## NiCr2O7 (Pa-3)
r2SCAN+U results
rigidity modulus: 25 GPa
Young modulus: 62 GPa

## Ti4Co7Ge4 (Fd-3m)
r2SCAN meta-GGA results
rigidity modulus: 96 GPa
Young modulus: 246 GPa

## KNiZnGa4 (P4/mmm)
r2SCAN meta-GGA results
rigidity modulus: 12 GPa
Young modulus: 34 GPa

## GeSi8C9 (I-4m2)
r2SCAN+rVV10 results
rigidity modulus: 198 GPa
Young modulus: 459 GPa

## LiSr4GdAg6(AsO4)6 (P-1)
r2SCAN meta-GGA results
rigidity modulus: 23 GPa
Young modulus: 62 GPa

## LiRuO3 (C2/m)
r2SCAN meta-GGA results
rigidity modulus: 33 GPa
Young modulus: 88 GPa

## Sr3Ir8Ge7Si (Amm2)
r2SCAN meta-GGA results
rigidity modulus: 59 GPa
Young modulus: 149 GPa

## NaHf5Ti2Si7Te7 (Cc)
r2SCAN meta-GGA results
rigidity modulus: 19 GPa
Young modulus: 48 GPa

## YSc3C3 (R3c)
r2SCAN meta-GGA results
rigidity modulus: 57 GPa
Young modulus: 145 GPa

## Ca4ScGaAl2O10 (P2_1/c)
DFT (PBEsol) results
rigidity modulus: 67 GPa
Young modulus: 171 GPa

## Na2TcN (Immm)
r2SCAN meta-GGA results
rigidity modulus: 30 GPa
Young modulus: 72 GPa

## ScHf4C5 (I4/m)
r2SCAN meta-GGA results
rigidity modulus: 164 GPa
Young modulus: 396 GPa

## BeGa2SiAs4 (I-4)
r2SCAN meta-GGA results
rigidity modulus: 55 GPa
Young modulus: 134 GPa

## RuPt2 (P-3m1)
r2SCAN meta-GGA results
rigidity modulus: 111 GPa
Young modulus: 295 GPa

## Mo36N19 (Cm)
r2SCAN meta-GGA results
rigidity modulus: 150 GPa
Young modulus: 390 GPa

## orthorhombic-I HfO2 (Pbca)
r2SCAN meta-GGA results
rigidity modulus: 124 GPa
Young modulus: 317 GPa
expt.: HfO2 (P21/c): shear modulus = 109.2 GPa (powder, sonic resonance at room temperature); HfO2 (phase not stated): Young's modulus = 220 GPa